Simulation summary

1. lithium scandium bismuth oxide LiSc2BiO6 (space group R3, no. 146), -2.25% biaxial strain in the (0001) plane, other dimensions held: r²SCAN+rVV10+SOC calculated band-gap energy 2.89 eV
2. strontium copper oxide SrCuO2 (space group Cmcm, no. 63): HSE06 hybrid DFT largest on-site spin moment 0.715 Bohr magnetons
3. ReCo2Si (space group Fm-3m): SevenNet-0 (machine-learned potential) lowest zone-center optical phonon frequency (negative if imaginary) 126.5 cm^-1
4. TiNb3CN3 (space group R3m), -4.5% biaxial strain in the (10-10) plane: r2SCAN meta-GGA ε_zz (z normal to the (10-10) plane) 3.840 %
5. C2H6Hg2O6S2 (space group C2/c, no. 15), at 4.5 GPa: rVV10 (remark: doubtful) direction-averaged hole mass m_h (harmonic mean) 1.657 m0
6. keatite (SiO2) (space group P43212), -0.75% uniaxial strain along [001]: non-SCC DFTB (tight binding) energy relative to the unstrained structure 0.024 meV/atom, uniaxial stress (+ tensile, − compressive) -0.033 GPa
7. Lu-Ni-Al compound LuNiAl2 (space group Cmcm, no. 63), on the lattice of LuNiIn2: DFT-LDA (remark: doubtful: the average over energy may be far from the value at the Fermi level itself, and can even change the other way) electronic DOS in a window of about ±0.2 eV centered on the Fermi energy 0.485 states/eV per atom
8. KNaZnCdSbP (space group P3m1): HSE06 hybrid DFT calculated E_g^dir 0.921 eV, median photon energy of the optical transitions 3.806 eV
9. ZrV3S5Te3 (space group P3m1, no. 156): rev-vdW-DF2 (remark: doubtful) cell volume per atom 20.9 Å³ per atom
10. PbSnO3 (lead metastannate) (space group I4/mcm, no. 140), +1.5% biaxial strain in the (001) plane: HSE06 hybrid DFT calculated band-gap energy 2.85 eV; vs experiment: unstrained PbSnO3 (Fd-3m): band gap 2.8 eV (powder, UV-vis diffuse reflectance)
11. double perovskite barium iron molybdenum oxide, -1.6% biaxial strain in the (110) plane: r2SCAN meta-GGA ρ_calc 6.746 g/cm³, avg. NN distance r_NN 2.127 Å, min. Mo–1NN distance 1.940 Å, longest Mo bond length in the first coordination shell 1.951 Å, ε_zz (z normal to the (110) plane) 1.145 %
12. silver cadmium gallium selenide AgCd2GaSe4 (space group Cm, no. 8): r2SCAN meta-GGA (remark: doubtful: the gap is so narrow that the bands may be crossed or inverted) calculated E_g^dir 0.095 eV; vs experiment: AgCd2GaSe4 (Pmn21): band gap 1.7 eV (293 K, optical absorption edge)
13. lanthanum palladium boride LaPd3B (space group Pm-3m, no. 221): HISS calculated band-gap energy 0.00 eV
14. Ca3YNP2 (space group Immm): r2SCAN meta-GGA a-axis lattice constant 4.564 Å, lattice parameter b 4.596 Å, cell length c 14.87 Å, ρ_calc 3.036 g/cm³, avg. NN distance r_NN 2.535 Å, min. N–1NN distance 2.282 Å
15. Ni-Fe compound NiFe (space group Pm-3m, no. 221): HSE06 hybrid DFT calculated band-gap energy 0.00 eV
16. In-Mn-Rh compound InMn2Rh3 (space group P4/mmm, no. 123): EV93 net spin moment 1.39 μB/atom